Au2BrI (space group P42cm) | LC-ωPBE | calculated E_g 6.8 eV
CaGe2Se4Sr (space group P2/m) | optB88-vdW | calculated E_g 1.4 eV
BiI6In2Rb (space group R3) | WC | calculated E_g 1.3 eV
scheelite-type ScVO4 (space group I41/a) | DD-r2SCANH | calculated E_g 4.4 eV; vs experiment: ScVO4 (I41/amd): optical gap 3.49 eV (77 K, lowest band of the luminescence excitation spectrum)